First-principles data

GGA-PBEsol gives NiLiSb in P6$_{3}$/mmc, No. 194 an atomic volume of 17 A^3/atom.
r²SCAN gives CuSi$_{6}$P$_{3}$ in Imm2, No. 44 an atomic volume of 19 A^3/atom.
GGA-PBE predicts that VFeP in F-43m has an atomic volume of 13 A^3/atom.
r²SCAN+rVV10 predicts that CsGeBr$_{3}$ in Amm2, No. 38 has an atomic volume of 35 A^3/atom.
r²SCAN gives Th4AlSn in I422 an atomic volume of 30 A^3/atom.
r²SCAN predicts that Mg4PdPt3 in P4/mmm has an atomic volume of 16 A^3/atom.
r²SCAN gives Cu$_{2}$LaSi$_{2}$ in I4/mmm, No. 139 an atomic volume of 17 A^3/atom.
rev-vdW-DF2 gives PtPdI$_{8}$ in Cmmm, No. 65 an atomic volume of 33 A^3/atom.
HSE gives double perovskite Cs2AgSbCl6 in Fm-3m an atomic volume of 31 A^3/atom. Experimentally, it has a volume of 30.32 Å³/atom (213 K, diffraction).
r²SCAN predicts that LiCl$_{3}$ in Pnma, No. 62 has an atomic volume of 26 A^3/atom.
r²SCAN+rVV10 gives half-Heusler BiNiLu an atomic volume of 21 A^3/atom.
r²SCAN gives IrBe2B2 in P4/nmm an atomic volume of 9 A^3/atom.
r²SCAN gives NaSb in P4/mmm, No. 123 an atomic volume of 26 A^3/atom. Experimentally, NaSb (P21/c) has a volume of 29.80 Å³/atom (diffraction).
r²SCAN predicts that RbAsN$_{2}$ in I$\bar{4}$2d, No. 122 has an atomic volume of 16 A^3/atom.
r²SCAN gives Al$_{2}$Ba in Fd$\bar{3}$m, No. 227 an atomic volume of 26 A^3/atom.
vdW-DF3-opt2 gives MgPb$_{3}$Te$_{2}$I$_{4}$ in P$\bar{3}$m1, No. 164 an atomic volume of 37 A^3/atom.